Calculated properties

Task: estimate the GGA-PBEsol result for MoO₂ (space group Fm-3m).
Answer: highest spin magnetic moment among all atomic sites 1.409 Bohr magnetons

Task: estimate the PBE+U result for Ba₅Fe₂V₃O₁₄ (space group P-3m1).
Answer: highest spin magnetic moment among all atomic sites 4.140 Bohr magnetons

Task: estimate the GGA-PBE result for NdLiOS (space group P4/nmm).
Answer: highest spin magnetic moment among all atomic sites 3.004 Bohr magnetons

Task: estimate the r²SCAN result for KCr2Mn6O16 (space group P-1).
Answer: highest spin magnetic moment among all atomic sites 2.990 Bohr magnetons

Task: estimate the GGA-PBEsol result for MnZnS₂ (space group Cm) (+1% equibiaxial strain in (001), other strain components zero).
Answer: highest spin magnetic moment among all atomic sites 4.603 Bohr magnetons

Task: estimate the GGA-PBE result for Li4Nb3Mn3Te2O16 (space group Cm) (+1.2% uniaxial strain along [010]) (remark: not the ground state).
Answer: highest spin magnetic moment among all atomic sites 3.988 Bohr magnetons, strain-induced change in total energy 0.843 meV/atom and uniaxial stress σ (positive in tension) 1.712 GPa

Task: estimate the PBE+U result for Co₂NiBi₆O₁₈ (space group P321).
Answer: highest spin magnetic moment among all atomic sites 1.740 Bohr magnetons

Q: What does r²SCAN give for Li₅Ag₃MnO₆ (space group Cc)?
A: The highest spin magnetic moment among all atomic sites is 2.780 Bohr magnetons.

Task: estimate the PBE+U result for Ca₂Fe₂PbO₇ (space group Cmc2₁).
Answer: highest spin magnetic moment among all atomic sites 4.210 Bohr magnetons

Task: estimate the HSEsol result for MgTi₂O₄ spinel (space group Fd-3m) ((001)-plane biaxial strain: -1%).
Answer: highest spin magnetic moment among all atomic sites 0.874 Bohr magnetons

Task: estimate the GGA-PBE result for MgMnOSe (space group Pm).
Answer: highest spin magnetic moment among all atomic sites 3.898 Bohr magnetons

Q: What does HSE give for BaCaRu2O6 (space group I-42m) (on the lattice of SrCaRu2O6)?
A: The highest spin magnetic moment among all atomic sites is 1.411 Bohr magnetons.

Q: What does PBE+U give for Te₂V₂O₉ (space group Fdd2)?
A: The highest spin magnetic moment among all atomic sites is 0.000 Bohr magnetons.

Q: What does GGA-PBEsol give for an ultrathin sheet of VMoO₅ (remark: doubtful)?
A: The highest spin magnetic moment among all atomic sites is 0.329 Bohr magnetons.

Q: What does r²SCAN give for Ba₃NiIrO₆ (space group R-3c)?
A: The highest spin magnetic moment among all atomic sites is 1.580 Bohr magnetons.

Task: estimate the GGA-PBEsol result for ScCrH₂ (space group Pmmm) (remark: doubtful).
Answer: highest spin magnetic moment among all atomic sites 1.701 Bohr magnetons

Q: What does PBE+U give for In3MnFe2O9 (space group Cmcm)?
A: The highest spin magnetic moment among all atomic sites is 4.230 Bohr magnetons.

Task: estimate the PBEsol+U result for LaTiO₃ (space group P-3m1).
Answer: highest spin magnetic moment among all atomic sites 0.733 Bohr magnetons
Experimentally, LaTiO3 (orthorhombic, Pnma) has an ordered moment of 0.46 μB (for Ti).

Q: What does r²SCAN give for Tl₂Co₂O₃ (space group P4₃2₁2)?
A: The highest spin magnetic moment among all atomic sites is 2.540 Bohr magnetons.

Q: What does PBE+U give for Cs₂MnSe₂O₆ (space group R-3m)?
A: The highest spin magnetic moment among all atomic sites is 4.650 Bohr magnetons.

Q: What does r²SCAN give for Co2Ni2Nb2O9 (space group P-3c1)?
A: The highest spin magnetic moment among all atomic sites is 2.640 Bohr magnetons.

Task: estimate the PBE+U result for Rb₃CoF₅ (space group P4/mbm).
Answer: highest spin magnetic moment among all atomic sites 2.730 Bohr magnetons

Q: What does GGA-PBEsol give for Mn₂Ta₂O₇ (space group Fd-3m) (antiferromagnetic order between adjacent (001) planes)?
A: The highest spin magnetic moment among all atomic sites is 4.644 Bohr magnetons and the energy relative to the FM-initialized state is -22.09 meV per Mn atom.

Task: estimate the GGA-PBE result for Sr₂TiMoO₆ (space group I4/m) (-1.5% axial strain in the [100] direction) (remark: doubtful).
Answer: highest spin magnetic moment among all atomic sites 0.223 Bohr magnetons

Task: estimate the GGA-PBE result for an ultrathin sheet of CdCoBr₄ (ε_biax = -2% in plane).
Answer: highest spin magnetic moment among all atomic sites 2.483 Bohr magnetons, average in-plane stress σ_2D (+ tensile, − compressive) -0.913 N/m, electronic density of states near the Fermi level (within about 0.2 eV) 1.125 states/eV per atom and spin polarization P close to the Fermi level -98.98 %

Q: What does HSEsol give for MnSe (space group R-3m) ((11-20)-plane biaxial strain: -2%)?
A: The highest spin magnetic moment among all atomic sites is 4.346 Bohr magnetons.

Task: estimate the r²SCAN result for Cs₂Bi₂Fe₂O₇ (space group P-3m1).
Answer: highest spin magnetic moment among all atomic sites 3.940 Bohr magnetons

Task: estimate the r²SCAN result for Mn₇CoO₁₂ (space group R-3).
Answer: highest spin magnetic moment among all atomic sites 3.830 Bohr magnetons

Q: What does r²SCAN give for CoPb (space group Pm-3m) (using the CoSn cell parameters)?
A: The highest spin magnetic moment among all atomic sites is 1.116 Bohr magnetons.

Q: What does DFT-LDA give for CrBr₃ (space group R-3)?
A: The highest spin magnetic moment among all atomic sites is 3.270 Bohr magnetons.
Experimentally, it has an ordered moment of 2.74 μB (for Cr, extrapolated to 0 K, by neutron diffraction, on a powder).

Task: estimate the TPSS result for an ultrathin sheet of NiBr₂ (using the NiCl₂ cell parameters).
Answer: highest spin magnetic moment among all atomic sites 1.406 Bohr magnetons

Task: estimate the r²SCAN result for MnFeBr₆ (space group R3) ((0001)-plane biaxial strain: +3.6%).
Answer: highest spin magnetic moment among all atomic sites 3.869 Bohr magnetons